Crystal; Space group; System; Theory; Remark; Mean atomic volume [A^3/atom]; experiment
ZrRuIrAl; No. 44; -; MACE-MPA-0 (machine-learned potential); -; 15.7; -
Rh3Ge2; No. 164; -; PBEsol; -; 14.8; -
TiP-type ZrAs; P63/mmc; at 10 GPa; PBEsol; -; 18.6; ZrAs (P63/mmc) at ambient pressure: volume = 20.16 Å³/atom (diffraction)
BaSe2; I4/mcm; -; HSE06; -; 31.5; BaSe2 (C2/c): volume = 33.10 Å³/atom (diffraction)
Ti3Si4C7; No. 160; (10-10)-plane biaxial strain: +1%; r2SCAN; -; 11.7; -
TaNi2Si2; No. 139; -; r2SCAN+rVV10; -; 12.6; -
InGaSb2; No. 10; -; r2SCAN; -; 26.5; -
NbMoSi4; No. 123; -; LDA; -; 13.7; -
In2Al3As2Sb3; No. 160; -; LDA; -; 28.0; -
ZnCuAl; No. 40; -; PET-MAD-S 1.6 (machine-learned potential); doubtful: it relaxed to a cell whose proportions differ from the given one's by over 8%; 13.4; -
Zr6GaSi; No. 200; -; r2SCAN; -; 20.4; -
LaZn2AlGe; No. 44; -; LDA; -; 18.6; -
HgZn2TeSe2; Imm2; -; r2SCAN; -; 26.7; -
Ti2Ag; No. 139; -; optB88-vdW; -; 17.3; -
F; No. 166; under 6 GPa pressure; HSE06+D3; -; 11.3; -
HfC2; No. 191; -; HSE06; -; 9.5; -